Compound; Symmetry; Case; Functional; Remark; Result; experiment
CoPtCu3Al3; P4mm; -; DFT (PBEsol); -; magnetic moment 0.07 μB/atom; -
AgNiRhCl₆; P3̄1m; keeping the KNiRhCl₆ lattice; M05-2X; -; calculated band gap 5.49 eV; -
HfMo2S8; P-3m1; -; HSE06+D3(BJ); -; calculated band gap 1.13 eV; -
Cd2Al2SiGeO8F2; C2; -0.8% uniaxial strain along [010]; BEEF-vdW; -; calculated band gap 2.89 eV; -
Re₃WTe₂S₂Se₄; Pm; -; r2SCAN+rVV10; -; mean distance from the Re site to its 6 nearest neighbours 2.519 Å; -
Fe₅PtPdNi; Imma; -; MACE-MPA-0 (machine-learned potential); -; formation energy -0.04 eV/atom; -
PdAu5; C2/m; on the lattice of NiAu5; DFT (LDA); -; density of states within about 0.2 eV of the Fermi level 0.280 states/eV per atom; -
In₅AlN₃Sb₃; P3m1; -; PET-OMAD-S (machine-learned potential); -; formation energy 0.10 eV/atom; -
CdZn4S2Se3; Imm2; -; DFT (r2SCAN); -; volume 22.5 Å³/atom; -
Pb₄Cu₄TeSSe₄; P1̄; -; DFT (LDA); doubtful: it includes the strain energy of another functional's geometry; formation energy -0.24 eV/atom; -
V₄AuAlC₂; P6̄m2; -; DFT (r2SCAN); -; "elastic constant C33 341.2 GPa; elastic constant C44 109.8 GPa; Poisson's ratio (Hill average) 0.251; longitudinal speed of sound in a polycrystal 6.747 km/s; transverse speed of sound in a polycrystal 3.888 km/s; elastic Debye temperature 559.6 K"; -
TiTaGe; I4/mmm; -; r2SCAN-L; -; density of states within about 0.2 eV of the Fermi level 0.565 states/eV per atom; -
YPdAu₄; F4̄3m; -; SCAN; doubtful: it includes the strain energy of another functional's geometry; formation energy -0.57 eV/atom; -
MnRe₂O₈; P3̄m1; +1% biaxial strain parallel to (0001); OFR2; not the ground state; magnetic moment 0.45 μB/atom; -
MoW₃S₇Te; P3m1; -; DFT (r2SCAN); -; electron effective mass 0.43 m_e; -
CuGaO₂; Pna2₁; -2.4% [001] uniaxial strain, lateral dimensions fixed; hybrid DFT (HSE06); -; "calculated smallest direct gap 1.301 eV; median energy of the optical transitions 6.886 eV"; unstrained CuGaO2 (Pna21): band gap 1.47 eV (powder, diffuse reflectance absorption edge)